| Compound | Symmetry | System | Functional | Remark | Cell volume per atom [Å^3/atom] | experiment |
|---|---|---|---|---|---|---|
| Pt5InPb | #123 | - | PET-MAD-S 1.6 (machine-learned potential) | - | 18.1 | - |
| SnMgGe2N4 | #8 | biaxially strained by -2.4% in the (001) plane | PET-MAD-S 1.6+D3(BJ) (machine-learned potential) | - | 12.7 | - |
| InAlN2 | #156 | biaxially strained by +1.6% in the (0001) plane | WC | - | 13.4 | - |
| GdNi2B2C | #139 | - | rSCAN | - | 10.8 | - |
| K2Si2O5 | #88 | biaxially strained by +2% in the (110) plane | PET-OMAD-S (machine-learned potential) | - | 16.7 | unstrained K2Si2O5 (Cc): volume 15.15 Å³/atom (150 K, diffraction) |
| CuAgCl2 | #115 | under 4 GPa | PBE+D4 | - | 20.1 | - |
| C3Si7 | #160 | - | PET-MAD-S 1.6 (machine-learned potential) | - | 13.4 | - |
| rock-salt ZnS | - | - | DFT-PBE | - | 16.6 | ZnS (10-layer polytype, P63mc): volume 19.76 Å³/atom (diffraction) |
| Cd5Sn | #155 | biaxially strained by +2% in the (0001) plane | PET-OMat-S (machine-learned potential) | - | 24.5 | - |
| ZrW | Cmmm | - | DFT-r2SCAN | - | 18.5 | - |
| Sn3Ge2 | #127 | - | revTPSS | - | 23.1 | - |
| InGaSeTe | #164 | biaxially strained by +1% in the (0001) plane | optB88-vdW | - | 31.9 | - |
| CsHgBr3 | #221 | -2% strain applied along the [111] axis | PET-MAD-S 1.6 (machine-learned potential) | - | 34.8 | unstrained CsHgBr3 (Pm-3m): volume 38.42 Å³/atom (diffraction) |
| In2O2Te | #139 | - | MACE-MPA-0 (machine-learned potential) | - | 18.0 | - |
| SnGe3Si2N8 | #6 | - | SevenNet-0 (machine-learned potential) | - | 12.6 | - |
| MgGeN2 | #160 | - | PW91 | - | 12.6 | - |
| PbHgS2 | R-3m | - | DFT-PBEsol | - | 22.9 | - |
| Nb3CS2 | #164 | under 3 GPa | DFT-PBEsol | - | 13.8 | - |
| Sr2ZrTiO6 | Amm2 | at 2 GPa | DFT-PBEsol | - | 13.0 | - |
| Ru2Co2Cu3Al7 | #99 | biaxially strained by +2.4% in the (001) plane | DFT-PBE | - | 13.2 | - |
| VOCl | Pmmn | +2.25% biaxial strain in the (001) plane | DFT (LDA) | doubtful: it relaxed to a cell whose proportions differ from the given one's by over 8% | 15.3 | unstrained VOCl (Pmmn): volume 16.44 Å³/atom (diffraction) |
| In2Hf2O7 | C2/m | - | DFT-PBE | - | 15.5 | - |
| Cd3S2Se | P2/m | -1.6% biaxial strain in the (001) plane | DFT-PBEsol | - | 20.3 | - |
| monoclinic GaAlO3 | #12 | biaxially strained by -3% in the (001) plane | DFT-PBEsol | - | 9.7 | - |